How well do first-principles methods describe Li2Sm2Ge3 (Cmcm)?

Volume
- calculated, DFT (r2SCAN): 19.9 Å³/atom
- expt.: 19.75 Å³/atom (200 K, diffraction)